Calculations on orthorhombic TiZr2HfO8 (space group Cmm2, No. 35) with HSE yield a formation energy from the elements of -3.45 eV atom⁻¹.
When unstrained PbS (Fm-3m) is measured, the volume is 26.06 Å³/atom (250 K, diffraction). Calculations on galena (PbS) (+1.5% uniaxial strain parallel to [110]) with LDA yield a volume per atom of 25.2 Å³/atom.
With SOGGA11, we obtain for FeSi-type RuSi (space group P2_13, No. 198) (+0.5% uniaxial strain parallel to [110]) a volume per atom of 13.5 Å³/atom.
Calculations on TiSiO4 (space group Cmmm) (+4.5% shear strain between [010] and [001]) with r²SCAN (remark: without LO-TO splitting) yield a highest-frequency Γ mode without LO–TO splitting of 875 cm⁻¹.
Calculations on tetragonal Cd4SSe2Te (space group I-42m, No. 121) with Stillinger-Weber (force field) yield a bulk modulus of 52 GPa.
Calculations on MnReRh4Al6 (space group I4/mmm) with PBEsol+SOC yield a calculated E_g of 0.00 eV.
Calculations on tetragonal Al2AsSb (space group P-4m2, No. 115) with SCAN yield a polycrystalline transverse sound velocity of 3.065 km s⁻¹ and a θ_D^el of 342.3 K.
With LDA, we obtain for tetragonal Hg5S3Te2 (space group I-4m2, No. 119) a volume per atom of 28.2 Å³/atom.
Calculations on tetragonal CoFeSrSi2 (space group I-4m2, No. 119) (+1.5% biaxial strain parallel to (001)) with HISS yield a volume per atom of 17.0 Å³/atom.
With SevenNet-0 (machine-learned potential), we obtain for Ba2MgS2I2 (space group I4/mmm) a single-crystal elastic constant C44 of 9.67 GPa, a ν (Hill average) of 0.304, a longitudinal acoustic velocity (polycrystalline average) of 3.201 km s⁻¹, a polycrystalline transverse sound velocity of 1.698 km s⁻¹ and a θ_D^el of 175.7 K.
Calculations on tetragonal ZnRh2Hf (space group P4/mmm, No. 123) with HSE yield a density of electronic states g(E) within roughly 0.2 eV on either side of the Fermi level of 0.110 states/eV per atom.
Calculations on cubic SrBaCs2F6 (space group Fm-3m, No. 225) with GGA-PBEsol yield a frequency of the highest optical mode at Γ in the computed cell of 435.1 cm⁻¹.
With SCAN+rVV10, we obtain for orthorhombic AlBNP (space group Pmc2_1, No. 26) (+3% biaxial strain parallel to (100)) a volume per atom of 12.0 Å³/atom.
With GGA-PBEsol, we obtain for rhombohedral TlCsO2 (space group R-3m, No. 166) (-2.25% biaxial strain parallel to (0001)) a calculated minimum vertical band gap of 1.389 eV.
With r²SCAN, we obtain for orthorhombic La2SeS3 (space group Imm2, No. 44) an orientationally averaged effective hole mass (harmonic average) of 0.698 m0, a frequency of the highest optical mode at Γ in the computed cell of 397.1 cm⁻¹ and an excess enthalpy over a mechanical mixture of Immm LaSe2 and Immm LaS2 of -16.40 meV/atom.
Calculations on orthorhombic BeSr2As2 (space group Cmc2_1, No. 36) with HSE (remark: doubtful) yield a calculated E_g of 0.22 eV.